{"formula": "hafnium diselenide (HfSe2)", "sg": "Pca21", "xc": "PBEsol", "atomic volume [Å³ per atom]": 22.2}
{"formula": "B2Ir3U", "sg": "P6/mmm", "case": "+1% strain applied along the [0001] axis", "lab value": "unstrained B2Ir3U (P6/mmm): volume 13.24 Å³/atom (diffraction)", "xc": "PET-OMat-S (machine-learned potential)", "atomic volume [Å³ per atom]": 13.7}
{"formula": "Sr2SiPtO6", "sg": "I4/m", "case": "on the lattice of Sr2TiPtO6", "xc": "HSE06", "average nearest-neighbor distance [Å]": 2.028, "average Si-site bond length (6 nearest neighbors) [Å]": 1.861}
{"formula": "F5Na", "sg": "I41/amd", "xc": "r2SCAN", "median energy of optical transitions [eV]": 1.642}